Relaxed structures from a DFT study of Sn on Cd's site in CdTe (F-43m)

They can include metastable forms and reference structures, such as a clean host or a free molecule. Learned potentials proposed many of the starting structures, and made any amorphous part.

A periodic cell (Cd63SnTe64), relaxed in r2SCAN+rVV10:
128
Lattice="-13.0339 0 13.0339 0 13.0339 13.0339 -13.0339 13.0339 0" pbc="T T T"
Cd -3.256 3.262 0.03
Cd -0.024 3.203 3.205
Cd -9.791 6.609 3.233
Cd -9.802 13.009 3.22
Cd -6.539 3.334 3.255
Cd -13.077 9.755 3.321
Cd -3.418 0.104 3.431
Te -4.881 4.932 4.892
Te -8.137 8.194 4.884
Te -11.419 11.41 4.894
Te -14.671 14.706 4.931
Cd -6.506 0.069 6.514
Cd -9.769 3.334 6.492
Cd -3.243 3.341 6.548
Cd -6.506 6.576 6.519
Cd -9.776 9.8 6.524
Cd -13.045 13.039 6.528
Cd -6.525 13.013 6.49
Cd -9.773 16.269 6.495
Cd -13.024 6.493 6.556
Te -8.131 4.935 8.145
Te -11.402 8.159 8.148
Te -14.672 11.408 8.148
Te -4.872 8.197 8.154
Te -8.15 11.42 8.159
Te -17.906 14.716 8.151
Te -11.411 14.674 8.15
Te -14.647 17.983 8.178
Cd -9.588 0.107 9.614
Cd -12.999 3.271 9.76
Cd -6.468 3.349 9.78
Cd -16.284 6.513 9.772
Cd -9.768 6.549 9.779
Cd -3.205 6.63 9.804
Cd -13.033 9.788 9.772
Cd -6.503 9.816 9.793
Cd -16.293 13.063 9.763
Cd -9.785 13.055 9.787
Cd -13.023 16.322 9.781
Cd -6.517 16.267 9.762
Te -11.394 4.902 11.397
Te -14.658 8.149 11.395
Te -8.14 8.169 11.407
Te -17.911 11.408 11.381
Te -11.406 11.413 11.406
Te -4.869 11.426 11.435
Te -21.119 14.713 11.385
Te -14.653 14.68 11.397
Te -8.153 14.677 11.421
Te -17.867 17.987 11.403
Te -11.404 17.962 11.408
Te -14.62 21.302 11.432
Sn -13.091 25.727 12.947
Cd -9.804 3.221 12.996
Cd -19.489 6.487 13.029
Cd -13.029 6.528 13.023
Cd -6.572 6.476 13.022
Cd -22.727 9.753 12.987
Cd -16.283 9.791 13.018
Cd -9.775 9.79 13.035
Cd -19.527 13.045 13.007
Cd -6.525 13.048 13.047
Cd -13.027 13.056 13.028
Cd -16.266 16.324 13.028
Cd -9.782 16.328 13.033
Cd -13.024 19.612 13.027
Cd -16.342 22.803 13.111
Te -21.156 11.415 14.638
Te -24.492 14.595 14.584
Te -17.896 14.674 14.64
Te -21.216 17.87 14.645
Te -11.413 21.275 14.643
Te -14.654 4.9 14.662
Te -11.396 8.148 14.655
Te -17.902 8.157 14.654
Te -14.647 11.413 14.65
Te -8.147 11.413 14.671
Te -11.398 14.683 14.659
Te -4.921 14.703 14.684
Te -14.642 17.963 14.652
Te -8.167 17.977 14.66
Te -17.976 21.121 14.668
Te -14.932 24.359 14.965
Cd -16.275 6.544 16.291
Cd -9.78 6.502 16.274
Cd -19.528 9.801 16.28
Cd -13.015 9.792 16.282
Cd -6.527 9.759 16.282
Cd -16.264 13.06 16.274
Cd -9.762 13.068 16.294
Cd -19.556 16.268 16.276
Cd -13.023 16.327 16.277
Cd -16.307 19.551 16.297
Te -14.643 8.165 17.918
Te -17.887 11.417 17.909
Te -11.381 11.414 17.913
Te -21.197 14.629 17.889
Te -14.633 14.679 17.91
Te -8.144 14.713 17.918
Te -24.439 17.855 17.859
Te -17.926 17.892 17.911
Te -11.392 17.975 17.89
Te -21.182 21.151 17.908
Te -14.674 21.127 17.967
Te -17.985 24.403 17.983
Cd -13.014 6.47 19.475
Cd -13.002 13.049 19.539
Cd -16.298 16.27 19.543
Cd -19.549 19.533 19.542
Cd -22.804 22.796 19.537
Cd -16.257 9.808 19.56
Cd -16.288 22.793 19.557
Te -11.37 14.703 21.148
Te -24.419 21.122 21.117
Te -21.109 24.409 21.109
Te -14.616 11.425 21.191
Te -17.925 14.631 21.168
Te -21.176 17.89 21.163
Te -14.666 17.896 21.183
Te -17.92 21.155 21.178
Cd -25.973 22.803 22.75
Cd -16.275 13.041 22.815
Cd -22.786 19.552 22.786
Cd -19.546 22.797 22.806
Te -24.106 24.346 24.154
Te -14.66 14.71 24.427
Te -17.899 17.883 24.421
Te -21.121 21.122 24.422

A periodic cell (Cd26SnTe27, charge +2), relaxed in HSE06:
54
Lattice="9.7754 0 -9.7754 0 9.7754 -9.7754 9.7754 9.7754 0" pbc="T T T"
Te 11.394 11.386 -17.926
Te 14.673 14.668 -17.906
Te 17.946 17.933 -17.947
Te 14.667 11.42 -14.66
Te 11.422 14.664 -14.657
Te 17.908 14.665 -14.669
Te 14.663 17.908 -14.664
Te 11.403 8.149 -14.636
Te 8.156 11.391 -14.642
Cd 6.528 6.537 -13.022
Cd 9.777 9.781 -13
Cd 13.02 13.027 -13.013
Te 11.393 4.902 -11.395
Te 8.143 8.143 -11.405
Te 14.635 8.145 -11.402
Te 4.905 11.393 -11.389
Te 11.402 11.4 -11.402
Te 17.93 11.379 -11.399
Te 8.15 14.631 -11.402
Te 14.654 14.667 -11.418
Te 11.381 17.935 -11.381
Sn 9.778 0.014 -9.774
Cd 9.774 6.558 -9.776
Cd 6.548 9.781 -9.772
Cd 13.002 9.78 -9.774
Cd 9.776 13.014 -9.772
Cd 6.462 3.315 -9.704
Cd 3.302 6.482 -9.69
Te 8.153 4.901 -8.159
Te 14.642 11.39 -8.159
Te 4.912 8.149 -8.145
Te 11.403 8.141 -8.146
Te 8.148 11.398 -8.147
Te 11.399 14.634 -8.149
Cd 6.471 0.081 -6.47
Cd 3.267 3.263 -6.51
Cd 9.695 3.322 -6.458
Cd 0.082 6.481 -6.469
Cd 6.509 6.504 -6.508
Cd 13.026 6.541 -6.527
Cd 3.31 9.706 -6.462
Cd 9.773 9.777 -6.544
Cd 6.538 13.029 -6.533
Te 4.887 4.872 -4.889
Te 8.15 8.14 -4.911
Te 11.393 11.39 -4.911
Cd 3.311 0.086 -3.307
Cd 0.077 3.315 -3.313
Cd 6.508 3.262 -3.264
Cd 3.268 6.503 -3.266
Cd 9.703 6.476 -3.298
Cd 6.468 9.696 -3.308
Cd 3.312 3.322 -0.069
Cd 6.477 6.48 -0.081

A periodic cell (Cd26SnTe27, charge +1, net moment 1 μB), relaxed in HSE06:
54
Lattice="9.7754 0 -9.7754 0 9.7754 -9.7754 9.7754 9.7754 0" pbc="T T T"
Te 11.436 11.455 -17.888
Te 14.672 14.662 -17.906
Te 17.863 17.882 -17.845
Te 11.406 8.151 -14.651
Te 14.675 11.402 -14.652
Te 11.421 14.655 -14.662
Te 17.916 14.656 -14.654
Te 14.666 17.902 -14.66
Te 8.148 11.404 -14.647
Cd 6.53 6.53 -13.018
Cd 9.779 9.787 -13.016
Cd 13.035 13.029 -13.022
Te 11.486 17.881 -11.463
Te 11.405 4.906 -11.401
Te 14.66 8.147 -11.398
Te 8.144 8.152 -11.402
Te 4.9 11.409 -11.395
Te 11.403 11.405 -11.4
Te 17.905 11.451 -11.42
Te 8.155 14.661 -11.397
Te 14.666 14.658 -11.41
Cd 9.774 6.548 -9.775
Sn 0.012 9.754 -9.766
Cd 6.529 9.788 -9.767
Cd 13.021 9.784 -9.774
Cd 9.777 13.034 -9.768
Cd 6.483 3.302 -9.726
Cd 3.3 6.494 -9.73
Te 8.146 4.904 -8.147
Te 11.402 8.147 -8.145
Te 4.897 8.151 -8.139
Te 8.151 11.4 -8.142
Te 14.651 11.401 -8.148
Te 11.4 14.662 -8.146
Cd 6.471 0.055 -6.466
Cd 3.259 3.273 -6.516
Cd 9.725 3.309 -6.475
Cd 0.039 6.494 -6.471
Cd 6.513 6.524 -6.502
Cd 13.029 6.534 -6.524
Cd 3.288 9.754 -6.483
Cd 9.774 9.78 -6.521
Cd 6.53 13.031 -6.517
Te 4.888 4.88 -4.887
Te 8.155 8.14 -4.884
Te 11.405 11.4 -4.897
Cd 3.315 0.058 -3.302
Cd 0.055 3.301 -3.288
Cd 6.519 3.276 -3.252
Cd 3.272 6.524 -3.264
Cd 9.759 6.494 -3.278
Cd 6.51 9.744 -3.266
Cd 3.297 3.315 -0.038
Cd 6.497 6.502 -0.028

A periodic cell (Cd26SnTe27), relaxed in HSE06:
54
Lattice="9.7754 0 -9.7754 0 9.7754 -9.7754 9.7754 9.7754 0" pbc="T T T"
Cd 16.257 16.296 -19.503
Te 11.33 11.367 -18.035
Te 14.625 14.6 -17.947
Te 17.685 17.825 -17.64
Cd 9.77 6.5 -16.238
Te 11.401 8.173 -14.676
Te 14.651 11.369 -14.71
Te 11.41 14.601 -14.738
Te 17.922 14.613 -14.654
Te 14.666 17.861 -14.673
Te 8.141 11.447 -14.631
Cd 13.053 13.034 -13.077
Cd 9.867 16.287 -13.085
Cd 6.557 6.516 -13.041
Cd 13.056 6.596 -13.029
Cd 9.784 9.809 -13.033
Cd 16.32 9.841 -13.025
Te 11.702 17.83 -11.636
Te 11.414 4.944 -11.41
Te 8.155 8.154 -11.417
Te 14.694 8.186 -11.386
Te 4.943 11.439 -11.417
Te 11.416 11.428 -11.415
Te 17.92 11.507 -11.411
Te 14.708 14.615 -11.448
Te 8.197 14.75 -11.377
Sn 9.683 19.231 -9.873
Cd 3.347 6.483 -9.813
Cd 9.771 6.552 -9.761
Cd 6.531 9.785 -9.779
Cd 13.038 9.813 -9.774
Cd 9.786 13.055 -9.777
Cd 6.511 3.3 -9.729
Te 4.9 8.147 -8.162
Te 8.163 11.407 -8.155
Te 11.399 14.721 -8.175
Te 8.137 4.931 -8.128
Te 11.419 8.159 -8.147
Te 14.634 11.447 -8.129
Cd 9.748 3.233 -6.571
Cd 13.038 6.501 -6.552
Cd 3.218 9.799 -6.594
Cd 3.24 3.342 -6.523
Cd 6.519 6.575 -6.471
Cd 9.79 9.793 -6.515
Cd 6.514 13.031 -6.53
Cd 6.409 0.102 -6.399
Te 4.888 4.922 -4.868
Te 8.182 8.169 -4.857
Te 11.424 11.432 -4.909
Cd 3.397 0.096 -3.369
Cd 0.056 3.301 -3.262
Cd 6.565 3.361 -3.222
Cd 3.233 3.25 -0.062

A periodic cell (Cd26SnTe27, charge +2), relaxed in DD-RSH-CAM:
54
Lattice="9.7754 0 -9.7754 0 9.7754 -9.7754 9.7754 9.7754 0" pbc="T T T"
Te 17.95 17.938 -17.951
Te 11.39 11.383 -17.931
Te 14.673 14.668 -17.906
Te 14.667 11.421 -14.66
Te 11.423 14.664 -14.657
Te 17.908 14.666 -14.669
Te 14.664 17.908 -14.663
Te 11.403 8.15 -14.636
Te 8.156 11.39 -14.642
Cd 6.527 6.536 -13.022
Cd 9.777 9.781 -13
Cd 13.02 13.027 -13.013
Te 11.392 4.902 -11.394
Te 8.142 8.143 -11.406
Te 14.635 8.146 -11.401
Te 4.905 11.393 -11.388
Te 11.402 11.401 -11.402
Te 17.934 11.376 -11.394
Te 8.151 14.632 -11.402
Te 14.653 14.668 -11.418
Te 11.377 17.94 -11.377
Sn 9.778 0.015 -9.774
Cd 9.774 6.558 -9.776
Cd 6.548 9.78 -9.772
Cd 13.001 9.779 -9.774
Cd 9.776 13.014 -9.772
Cd 6.463 3.314 -9.706
Cd 3.301 6.483 -9.692
Te 8.154 4.901 -8.161
Te 14.643 11.39 -8.16
Te 11.403 8.141 -8.145
Te 4.912 8.15 -8.145
Te 8.148 11.399 -8.147
Te 11.399 14.635 -8.15
Cd 6.472 0.079 -6.471
Cd 3.267 3.262 -6.511
Cd 9.697 3.321 -6.46
Cd 0.081 6.482 -6.47
Cd 6.51 6.503 -6.508
Cd 13.026 6.54 -6.527
Cd 3.309 9.707 -6.463
Cd 9.773 9.776 -6.545
Cd 6.537 13.028 -6.533
Te 4.887 4.872 -4.888
Te 8.15 8.141 -4.911
Te 11.393 11.389 -4.91
Cd 3.309 0.083 -3.305
Cd 0.075 3.314 -3.312
Cd 6.508 3.26 -3.263
Cd 3.268 6.502 -3.266
Cd 9.704 6.477 -3.297
Cd 6.469 9.696 -3.307
Cd 3.31 3.32 -0.067
Cd 6.478 6.481 -0.08

A periodic cell (Cd26SnTe27, charge +1, net moment 1 μB), relaxed in DD-RSH-CAM with forces of up to 0.12 eV/Å left:
54
Lattice="9.7754 0 -9.7754 0 9.7754 -9.7754 9.7754 9.7754 0" pbc="T T T"
Te 11.427 11.447 -17.896
Te 14.672 14.662 -17.906
Te 17.871 17.891 -17.852
Te 11.406 8.152 -14.651
Te 14.676 11.402 -14.652
Te 11.421 14.655 -14.662
Te 17.916 14.656 -14.654
Te 14.666 17.902 -14.66
Te 8.149 11.403 -14.648
Cd 6.53 6.53 -13.018
Cd 9.779 9.786 -13.016
Cd 13.035 13.028 -13.023
Te 11.478 17.891 -11.455
Te 11.404 4.906 -11.401
Te 14.66 8.148 -11.397
Te 8.144 8.153 -11.402
Te 4.899 11.409 -11.393
Te 11.403 11.406 -11.399
Te 17.914 11.443 -11.411
Te 8.156 14.662 -11.396
Te 14.666 14.658 -11.41
Cd 9.773 6.548 -9.775
Sn 0.012 9.753 -9.766
Cd 6.529 9.787 -9.767
Cd 13.02 9.783 -9.774
Cd 9.777 13.033 -9.768
Cd 6.485 3.3 -9.727
Cd 3.298 6.495 -9.731
Te 8.147 4.904 -8.148
Te 11.402 8.147 -8.145
Te 4.896 8.152 -8.139
Te 8.151 11.401 -8.142
Te 14.652 11.4 -8.149
Te 11.399 14.663 -8.147
Cd 6.472 0.054 -6.467
Cd 3.259 3.272 -6.517
Cd 9.726 3.307 -6.478
Cd 0.037 6.496 -6.473
Cd 6.514 6.524 -6.503
Cd 13.029 6.533 -6.524
Cd 3.285 9.756 -6.486
Cd 9.774 9.779 -6.521
Cd 6.53 13.031 -6.517
Te 4.888 4.88 -4.887
Te 8.155 8.141 -4.883
Te 11.404 11.4 -4.897
Cd 3.314 0.057 -3.3
Cd 0.053 3.299 -3.286
Cd 6.52 3.275 -3.252
Cd 3.272 6.524 -3.263
Cd 9.761 6.496 -3.276
Cd 6.513 9.745 -3.264
Cd 3.295 3.313 -0.037
Cd 6.498 6.504 -0.026

A periodic cell (Cd26SnTe27), relaxed in DD-RSH-CAM:
54
Lattice="9.7754 0 -9.7754 0 9.7754 -9.7754 9.7754 9.7754 0" pbc="T T T"
Cd 16.257 16.296 -19.503
Te 11.33 11.367 -18.035
Te 14.625 14.6 -17.947
Te 17.685 17.825 -17.64
Cd 9.77 6.5 -16.238
Te 11.401 8.173 -14.676
Te 14.651 11.369 -14.71
Te 11.41 14.601 -14.738
Te 17.922 14.613 -14.654
Te 14.666 17.861 -14.673
Te 8.141 11.447 -14.631
Cd 13.053 13.034 -13.077
Cd 9.867 16.287 -13.085
Cd 6.557 6.516 -13.041
Cd 13.056 6.596 -13.029
Cd 9.784 9.809 -13.033
Cd 16.32 9.841 -13.025
Te 11.702 17.83 -11.636
Te 11.414 4.944 -11.41
Te 8.155 8.154 -11.417
Te 14.694 8.186 -11.386
Te 4.943 11.439 -11.417
Te 11.416 11.428 -11.415
Te 17.92 11.507 -11.411
Te 14.708 14.615 -11.448
Te 8.197 14.75 -11.377
Sn 9.683 19.231 -9.873
Cd 3.347 6.483 -9.813
Cd 9.771 6.552 -9.761
Cd 6.531 9.785 -9.779
Cd 13.038 9.813 -9.774
Cd 9.786 13.055 -9.777
Cd 6.511 3.3 -9.729
Te 4.9 8.147 -8.162
Te 8.163 11.407 -8.155
Te 11.399 14.721 -8.175
Te 8.137 4.931 -8.128
Te 11.419 8.159 -8.147
Te 14.634 11.447 -8.129
Cd 9.748 3.233 -6.571
Cd 13.038 6.501 -6.552
Cd 3.218 9.799 -6.594
Cd 3.24 3.342 -6.523
Cd 6.519 6.575 -6.471
Cd 9.79 9.793 -6.515
Cd 6.514 13.031 -6.53
Cd 6.409 0.102 -6.399
Te 4.888 4.922 -4.868
Te 8.182 8.169 -4.857
Te 11.424 11.432 -4.909
Cd 3.397 0.096 -3.369
Cd 0.056 3.301 -3.262
Cd 6.565 3.361 -3.222
Cd 3.233 3.25 -0.062
